According to HSE06, ordered Cd₀.₅Hg₀.₅S (space group Pmc2₁) (on the lattice of MgHgS2) has a computed bandgap energy of 1.40 eV.
According to PBEsol, VPdNi₂Ge₂ (space group P4mm) (at 5 GPa) (remark: without LO-TO splitting) has a highest Γ-point phonon frequency of 314 cm-1.
According to PET-OMat-S (machine-learned potential), CaInP (space group P3m1) has an incompressibility of 40 GPa.
At the PBEsol level, Ba₄PI₄Br (space group C2/m) (-0.8% biaxial strain in the (100) plane) shows a static relative permittivity of 9.3.
At the PBEsol level, Co3NiMn4 (space group Im-3m) (remark: without LO-TO splitting) shows a highest Γ-point phonon frequency of 314 cm-1.
According to r2SCAN, Ga₃AlN₃P (space group R3m) (+2% biaxial strain in the (0001) plane, other dimensions held) has an average nearest-neighbor distance ⟨d_NN⟩ of 2.022 angstrom, a shortest Ga–X distance (X in the first shell) of 2.028 angstrom and a longest Ga–neighbour distance in the first coordination sphere of 2.234 angstrom.
At the LDA level, wurtzite zinc monoxide (space group P6₃mc) (+0.8% biaxial strain in the (10-10) plane) shows an average volume per atom of 11.3 Å3/atom. Experiment gives unstrained ZnO (P63mc) a volume of 11.90 Å³/atom (293 K, diffraction).
At the GW (G0W0 from r²SCAN) level, ordered Ge₀.₁₂₅Si₀.₈₇₅ (space group Cm) (-2.4% biaxial strain in the (001) plane) shows a computed bandgap energy of 0.89 eV.
At the PBEsol level, TaNb2 (space group Cmmm) shows an aggregate compressional wave velocity V_P of 4.680 km s⁻¹, a polycrystalline shear wave velocity of 2.008 km s⁻¹ and a Debye temperature from elastic wave velocities of 259.9 K.
According to HSE12s, Sc₂PtPd (space group P4/mmm) has an incompressibility of 130 GPa.
At the LDA level, Sn3S2Se2Te2 (space group P3m1) shows a formation energy per atom of -0.26 eV/atom.
At the r2SCAN level, MgBe₂As₂ (space group P-3m1) shows an elastic stiffness constant C33 of 166.8 GPa, an elastic stiffness constant C44 of 34.25 GPa, a ν_VRH of 0.239, an aggregate compressional wave velocity V_P of 6.163 km s⁻¹, a polycrystalline shear wave velocity of 3.611 km s⁻¹ and a Debye temperature from elastic wave velocities of 474.1 K.
At the HSE06 level, V₃Cu₄ (space group P6/mmm) (remark: without LO-TO splitting) shows a highest Γ-point phonon frequency of 297 cm-1.
At the PET-OMat-S (machine-learned potential) level, Li₂RbPSe₂S₂ (space group Fmm2) shows an incompressibility of 25 GPa.
According to PBEsol, Cu₂HgSnSe₂Te₂ (space group Fmm2) (+1% uniaxial strain along [010], other dimensions held) has an average DOS within approximately ±0.2 eV of the Fermi level of 0.115 states/eV per atom, an energy difference ΔE with respect to the unstrained lattice of 0.731 meV/atom and an applied uniaxial stress (σ > 0 for tension) of 0.840 GPa.
According to HSE06, TaCo₃ (space group Fmmm) has a magnetization M of 0.95 μB per atom.
According to HSE06+D3(BJ), 3R-tungsten(IV) selenide (space group R3m) (-0.5% biaxial strain in the (0001) plane) has a computed E_g (direct) of 2.347 eV, an energy difference ΔE with respect to the unstrained lattice of 0.871 meV/atom and an avg. in-plane stress (+ = tension) of -1.395 GPa. In the lab, WSe2 (P63/mmc) shows a smallest direct gap of 1.69 eV (as the energy of the A exciton, extrapolated to 0 K, by reflectance contrast spectroscopy, on a flake 20 nm thick).
At the r2SCAN level, BeAu₂Br₄ (space group I-42m) shows an average electron effective mass of 0.26 m0.
According to PET-OMAD-S (machine-learned potential), AgAu₂Al (space group Cm) has an average volume per atom of 16.3 Å3/atom.
According to N12-SX, GaAlNAs (space group P2221) (+1% biaxial strain in the (010) plane) has a computed bandgap energy of 0.00 eV.
At the rev-vdW-DF2 level, WTiC₂ (space group P31m) shows a formation energy per atom of -0.03 eV/atom.
At the HSE06 level, AgAlSiSe₄ (space group I-4) shows a formation energy per atom of -0.65 eV/atom.
According to r²SCAN+rVV10, Na3Ag3Sb2 (space group R-3m) (+2% uniaxial strain along [0001]) has a computed E_g (direct) of 0.891 eV.
According to r2SCAN, PdAu₂Zn₂ (space group R-3m) (at 4.5 GPa) has an average volume per atom of 15.0 Å3/atom.